formula, symmetry, case, theory, remark, result, lab value
beta-Ge3N4, P63/m, +1.2% shear strain between [1-100] and [11-20], DFT-PBEsol, -, wavenumber of the lowest-lying optical phonon at the Brillouin zone centre (negative if imaginary) 104.9 cm⁻¹; mean electronic dielectric constant ε∞ 5.186; polarization-averaged long-wavelength refractive index 2.277, unstrained Ge3N4 (Fd-3m): refractive index 2.4 (Brillouin scattering combined with laser ultrasonics)
CoNiTe2O2, P4mm, -, LDA+U, -, density of states within about 0.4 eV of the Fermi energy 0.482 states/eV per atom; spin polarization near the Fermi level 19.04 %; largest on-site spin moment 2.177 μB, -
In2AlBAs4, Amm2, -, PET-OMAD-S (machine-learned potential), without LO-TO splitting, highest-frequency Γ mode without LO–TO splitting 531 cm⁻¹, -
CsKRbIrH6, F-43m, -, B1WC, -, volume 16.2 Å³/atom, -